DFT results

| Compound | Symmetry | Theory | Bulk modulus by AFQMC [GPa] | Volume by AFQMC [Å³ per atom] | Correction by AFQMC to the volume [%] | experiment |
|---|---|---|---|---|---|---|
| cubic GeTe | #225 | AFQMC on the volume (with the RPA's size correction) | 53 | 26.91 | 2.5 | volume = 26.81 Å³/atom (diffraction); GeTe (R3m): bulk modulus = 36.7 GPa (resonant ultrasound spectroscopy at room temperature) |
| AlBe2N4P | #62 | AFQMC on the volume (with the RPA's size correction) | 202 | 8.64 | 0.5 | - |
| brownmillerite-type Al2Ca2O5 | - | AFQMC on the volume (with the RPA's size correction) | 152 | 11.34 | 0.5 | - |
| orthorhombic ZnSiN2 | Pna21 | AFQMC on the volume (with the RPA's size correction) | 216 | 10.36 | 0.8 | - |
| Ba3CaO8Si2 | #164 | AFQMC on the volume (with the RPA's size correction) | 92 | 15.17 | -0.6 | - |
| Bi2MgO8Pb | #3 | AFQMC on the volume (with the RPA's size correction) | 149 | 12.54 | -2.5 | - |
| chalcopyrite As2CdGe | - | AFQMC on the volume (with the RPA's size correction) | 68 | 24.89 | -0.1 | bulk modulus = 70 GPa |
| ScSe2 | C2/m | AFQMC on the volume (with the RPA's size correction) | 44 | 23.79 | -2.8 | - |
| double perovskite Ca2O6SbSc | - | AFQMC on the volume (with the RPA's size correction) | 167 | 12.13 | -0.3 | - |
| In2MoO6 | #136 | AFQMC on the volume (with the RPA's size correction) | 183 | 12.23 | -0.6 | - |
| ZnBe2Si3N6 | C2 | AFQMC on the volume (with the RPA's size correction) | 224 | 9.01 | 0.6 | - |
| CaGe2MgO6 | #15 | AFQMC on the volume (with the RPA's size correction) | 98 | 11.88 | 0.1 | - |
| SrCd2O3 | C2/m | AFQMC on the volume (with the RPA's size correction) | 125 | 14.13 | -0.8 | - |